Computed values

r²SCAN gives orthorhombic CrCo3 [Pmmn] (remark: doubtful) a longitudinal acoustic velocity (polycrystalline average) of 5.999 km/s, a transverse elastic wave velocity in the polycrystal of 3.619 km/s and a Debye temperature from elastic constants of 534.2 K.

PBEsol+D3(BJ) gives triclinic Sb3As5O14 [P-1] a calculated smallest valence-to-conduction band gap at the same k-point of 2.428 eV.

MVS predicts that Cr2MoZn12 [I4/m] has a magnetic moment per atom of 0.6 μB per atom.

MACE-MPA-0 (machine-learned potential) gives tetragonal Pd8Te [I4/mmm] (uniaxially strained by +2.25% along [110]) a strain-induced change in total energy of 1.103 meV atom⁻¹ and a uniaxial normal stress (compression negative) of 1.030 GPa.

r²SCAN predicts that MoV2C [Cmcm] has a volume per atom of 11 Å³ per atom.

rVV10 predicts that triclinic C8H9NSe [P-1] (+1.5% (001) biaxial strain) has a calculated energy gap of 1.9 eV.

PBEsol predicts that In6IrTeSe [P-62c] has a volume per atom of 24 Å³ per atom.

LDA gives antiperovskite Sr3SnO [Pm-3m] (-1% (001) biaxial strain) a volume per atom of 25 Å³ per atom.

PET-OMAD-S (machine-learned potential) predicts that monoclinic Pb3ZrTiSnO9 [Cm] (-0.5% (010) biaxial strain) has a volume per atom of 13 Å³ per atom.

PBEsol gives CuAu-I-type platinum manganese a density of states within about 0.4 eV of the Fermi energy of 0.612 states/eV per atom and a largest local magnetic moment (spin contribution) of 3.449 μ_B. As measured, MnPt (P4/mmm) has an ordered moment of 4.3 μB (tetragonal, for Mn, 290 K).

PET-OMat-S (machine-learned potential) predicts that tetragonal Co4AgIr [P4/mmm] has a ΔH_f of 0.2 eV atom⁻¹.

r2SCAN+D3(BJ) predicts that trigonal bismuth monosulfide (BiS) [P-3m1] has a volume per atom of 28 Å³ per atom.

r²SCAN predicts that tetragonal ordered AlAs0.8P0.2 [I-4] has a volume per atom of 22 Å³ per atom.

r²SCAN gives LiRuNiGa [F-43m] a ΔH_f of -0.2 eV atom⁻¹.

r²SCAN predicts that MgAg2F8 [I422] has a volume per atom of 13 Å³ per atom.

PBEsol gives MgAg2SiTe4 [I-42m] a ΔH_f of -0.2 eV atom⁻¹.

MN15-L gives orthorhombic Ba2HfOS3 [Immm] a m_e* of 0.67 m0.

LDA gives triclinic As2TeSeBr2 [P1] (remark: doubtful: it includes the strain energy of another functional's geometry) a ΔH_f of -0.3 eV atom⁻¹.

PBEsol predicts that tetragonal Ba2NiP2 [I4/mmm] (under 1 GPa pressure) has a magnetic moment per atom of 0.1 μB per atom.

SCAN+rVV10 predicts that hexagonal FeAl5 [P-62m] (remark: doubtful) has a volume per atom of 14 Å³ per atom.

MACE-MPA-0 (machine-learned potential) gives VCrMo2C2N2 [P-3m1] a compression modulus of 391 GPa.

rVV10 gives monoclinic In2Al5GaTe4S4 [Cm] ((100) biaxial strain, ε_∥ = +3.6%, ε_⊥ = 0) a strain-induced change in total energy of 19.21 meV atom⁻¹ and a mean biaxial stress (tension positive) of 2.831 GPa.

MACE-MPA-0 (machine-learned potential) gives tetragonal CuAl3P2Te2 [P-4m2] an arithmetic mean of the Voigt and Reuss shear moduli of 27.98 GPa, a VRH Young's modulus of 73.65 GPa, an elastic tensor component C11 of 109.4 GPa, an elastic tensor component C12 of 35.37 GPa, an elastic tensor component C13 of 54.21 GPa and an elastic tensor component C33 of 93.71 GPa.

HSE06+D3 gives cinnabar (HgS) [P3221] a volume per atom of 25 Å³ per atom. Measurements on it find a volume of 23.55 Å³/atom (diffraction).

PBEsol gives TiCu3Al8 [C222] (at 12 GPa) a calculated energy gap of 0.0 eV.

r²SCAN gives D022 NbNi3 (+1.5% (001) biaxial strain) a lattice parameter a of 3.659 Å, a cell length c of 7.298 Å, a mass per unit volume of 9.142 g/cc, a nearest-neighbor distance averaged over all atoms of 2.584 Å, a smallest first-neighbour distance of nickel of 2.584 Å and a maximum distance from Ni to its first-shell neighbors of 2.587 Å. When unstrained NbNi3 (γ'' (body-centred tetragonal), I4/mmm) is measured, a = 3.624, c = 7.406 Å.

HISS gives monoclinic C7H4Cl2O [P21] ((001) biaxial strain, ε_∥ = +3%, ε_⊥ = 0) a calculated smallest valence-to-conduction band gap at the same k-point of 4.320 eV.

PBEsol predicts that tetragonal BaEuCu2Se2F2 [P4mm] (+2% (001) biaxial strain) has an out-of-plane strain normal to (001) of -2.471 %.

r²SCAN gives monoclinic CdMnSe2 [Cm] a mass per unit volume of 5.000 g/cc, a nearest-neighbor distance averaged over all atoms of 2.566 Å, a lattice parameter a of 7.324 Å, a unit cell dimension b of 4.259 Å, a cell length c of 7.345 Å and a ∠(a, c) of the conventional cell of 109.4 deg.

r²SCAN gives tetragonal MoRh [P4/mmm] a lattice parameter a of 2.728 Å, a cell length c of 3.893 Å, a mass per unit volume of 11.40 g/cc, a nearest-neighbor distance averaged over all atoms of 2.728 Å, a smallest first-neighbour distance of rhodium of 2.728 Å and a maximum distance from Rh to its first-shell neighbors of 2.740 Å.

OFR2 predicts that monoclinic HfPt2Se6 [C2/m] has a m_e* of 0.62 m0.

rev-vdW-DF2 predicts that trigonal bismuth selenobromide (BiSeBr) [P3m1] has an onset of the high-absorption region (α ≥ 10/μm) of 2.115 eV, an optical reflectance for 589 nm light of 37.77 %, a real refractive index (589 nm) of 4.135, an extinction coefficient at 589 nm of 0.458, a real refractive index (193 nm) of 0.632 and an extinction coefficient at 193 nm of 1.333.